{"formula": "cubic SmRh2", "sg": "Fd-3m, no. 227", "experiment": "saturation moment per atom = 0.177 μB (cubic Laves)", "xc": "DFT (LDA)", "remark": "4f moments left out", "net moment [μB/atom]": 0.00}
{"formula": "hexagonal Ce3Ga3Ge2O10S3", "sg": "P-62c, no. 190", "xc": "r2SCAN0", "net moment [μB/atom]": 0.14}
{"formula": "orthorhombic LiEuPSe4", "sg": "Ama2, no. 40", "xc": "PBE+D3", "remark": "in its own antiferromagnetic order", "net moment [μB/atom]": 0.00}
{"formula": "monoclinic CrP4", "sg": "C2/c, no. 15", "xc": "AM05", "net moment [μB/atom]": 0.00}
{"formula": "D03 Fe3Ga", "xc": "rVV10", "net moment [μB/atom]": 1.50}
{"formula": "A15 Cr3Si", "xc": "OFR2", "net moment [μB/atom]": 0.00}
{"formula": "monoclinic LiCrGe2O6", "sg": "P21/c, no. 14", "xc": "revPBE+D3", "remark": "in its own antiferromagnetic order", "net moment [μB/atom]": 0.00}
{"formula": "C14 Laves phase TaFe2", "xc": "optB86b-vdW", "net moment [μB/atom]": 0.15}
{"formula": "FeTe2O5Br", "sg": "P21/c", "xc": "r2SCAN+rVV10", "remark": "in its own antiferromagnetic order", "net moment [μB/atom]": 0.00}
{"formula": "cubic ScCo2", "sg": "Fd-3m, no. 227", "xc": "DFT (PBE)", "net moment [μB/atom]": 0.59}
{"formula": "orthorhombic KFeO2", "sg": "Pbca, no. 61", "xc": "hybrid DFT (HSE06)", "remark": "in its own antiferromagnetic order", "net moment [μB/atom]": 0.00}
{"formula": "Fe2Mo3O8", "sg": "P63mc", "xc": "HSE06+D3", "remark": "D3 may have made this false; in its own antiferromagnetic order", "net moment [μB/atom]": 0.00}
{"formula": "monoclinic W18O49", "xc": "BLYP", "net moment [μB/atom]": 0.00}
{"formula": "full-Heusler Ru2VGe", "xc": "B3LYP", "remark": "in its own antiferromagnetic order", "net moment [μB/atom]": 0.00}
{"formula": "tetragonal EuPd2Si2", "sg": "I4/mmm, no. 139", "xc": "PBE+D3", "remark": "in its own antiferromagnetic order", "net moment [μB/atom]": 0.00}
{"formula": "Na2Ti2Sb2O", "sg": "I4/mmm", "xc": "AM05", "net moment [μB/atom]": 0.00}
{"formula": "hexagonal MnPtGa", "sg": "P63/mmc", "experiment": "saturation moment per atom = 0.8767 μB (Ni2In type, powder, 4 K, VSM magnetometry)", "xc": "PBE+D3", "remark": "in its own antiferromagnetic order", "net moment [μB/atom]": 0.00}
{"formula": "Li3NiCoMnO6", "sg": "C2", "xc": "HSE06+D3", "remark": "in its own antiferromagnetic order", "net moment [μB/atom]": 0.00}
{"formula": "hexagonal BaMnO3", "sg": "P63mc, no. 186", "xc": "vdW-DF2", "remark": "in its own antiferromagnetic order", "net moment [μB/atom]": 0.00}
{"formula": "monoclinic MnPS3", "sg": "C2/m, no. 12", "xc": "vdW-DF3-opt2", "remark": "in its own antiferromagnetic order", "net moment [μB/atom]": 0.00}
{"formula": "KYbW2O8", "sg": "C2/c", "xc": "r2SCANh", "remark": "in its own antiferromagnetic order", "net moment [μB/atom]": 0.00}
{"formula": "B20 FeGe", "experiment": "saturation moment per atom = 0.5 μB (cubic B20)", "xc": "LAK", "remark": "in its own antiferromagnetic order", "net moment [μB/atom]": 0.00}
{"formula": "C15 LuRh2", "sg": "Fd-3m, no. 227", "xc": "BLYP", "net moment [μB/atom]": 0.00}
{"formula": "ilmenite NiTiO3", "sg": "R-3, no. 148", "experiment": "saturation moment per atom = 0.446 μB (in a saturating field, 1.5 K, pulsed-field magnetisation)", "xc": "DFT (PBE)", "remark": "in its own antiferromagnetic order", "net moment [μB/atom]": 0.00}